{"formula": "monoclinic CoZnO2", "sg": "#8", "case": "biaxial ε_∥ = -1%, (001) plane", "xc": "GGA-PBEsol", "calculated band gap [eV]": 0.00}
{"formula": "ZnO", "sg": "P42/mnm", "xc": "HSE06@PBE", "calculated band gap [eV]": 2.54, "experimental value": "ZnO (P63mc): band gap 3.37 eV (300 K)"}
{"formula": "orthorhombic B3SbAs2", "sg": "#44", "xc": "r2SCAN meta-GGA", "calculated band gap [eV]": 0.98}
{"formula": "TaNiSi4", "sg": "R-3m", "xc": "GGA-PBE", "calculated band gap [eV]": 0.00}
{"formula": "trigonal Ca3SnI8", "sg": "#156", "xc": "HSE06@PBE", "calculated band gap [eV]": 2.73}
{"formula": "monoclinic Al3B5N8", "sg": "#6", "case": "pressurized to 2 GPa", "xc": "HSE06@PBE", "calculated band gap [eV]": 2.73}
{"formula": "rhombohedral GaAlO3", "sg": "#161", "xc": "GGA-PBEsol", "calculated band gap [eV]": 3.87, "experimental value": "GaAlO3 (alloy, R-3c): band gap 6.45 eV (film, XPS energy-loss onset)"}
{"formula": "orthorhombic MgCuPCl", "sg": "#25", "case": "uniaxially strained by +1.5% along [100]", "xc": "GGA-PBE", "calculated band gap [eV]": 0.00}
{"formula": "monoclinic Li2ScAsS4", "sg": "#12", "xc": "GGA-PBEsol", "calculated band gap [eV]": 1.51}
{"formula": "rhombohedral ordered In0.75Ga0.25As", "sg": "#160", "case": "biaxial ε_∥ = +0.8%, (0001) plane", "xc": "HSE06 hybrid DFT", "calculated band gap [eV]": 0.32, "experimental value": "unstrained In0.75Ga0.25As (alloy, F-43m): band gap 0.57 eV (12 K, band-to-band photoluminescence peak)"}
{"formula": "hexagonal K5AgS3", "sg": "#189", "case": "biaxial ε_∥ = +1.5%, (0001) plane", "xc": "HSE06@PBE", "calculated band gap [eV]": 2.03}
{"formula": "trigonal ordered MoSe0.5Te1.5", "sg": "#156", "case": "biaxial ε_∥ = +2.4%, (0001) plane", "xc": "HSE06@PBE", "calculated band gap [eV]": 0.80}
{"formula": "tetragonal Pb3SnS4", "sg": "#123", "case": "same cell size and shape as Pb3SnSe4", "xc": "PBEsol0", "calculated band gap [eV]": 1.33}
{"formula": "orthorhombic CsCdClI2", "sg": "#47", "case": "biaxial ε_∥ = +0.5%, (010) plane", "xc": "r2SCAN+D3(BJ)", "calculated band gap [eV]": 2.17}
{"formula": "Sn4S3Se", "sg": "Cmmm", "case": "on the lattice of Pb4S3Se", "xc": "GGA-PBE", "calculated band gap [eV]": 0.00, "experimental value": "SnS0.75Se0.25 (alloy, orthorhombic, Pnma): smallest direct gap 1.2 eV (film, UV-Vis transmission)"}
{"formula": "hexagonal aluminium antimonide", "sg": "#194", "xc": "DFT-LDA", "calculated band gap [eV]": 0.00, "experimental value": "AlSb (zincblende, F-43m): band gap 1.63 eV"}